DFT results

Q: What does GGA-PBE give for the VAu₄(110) surface in I4/m (thickness t = 4.6 Å)?
A: The theoretical bandgap is 0.00 eV.

Task: estimate the mBJ result for SiGeN₂O in Cc.
Answer: theoretical bandgap 5.29 eV

Task: estimate the HSE result for the (010) surface of Hg2ZnTe3 in Imm2 (20.6 Å film).
Answer: theoretical bandgap 1.02 eV

In the lab, GaSe (P-6m2) shows a band gap of 1.99 eV (band-edge photoluminescence peak).
Task: estimate the HSE06@PBE result for 2H epsilon-gallium selenide.
Answer: theoretical bandgap 1.49 eV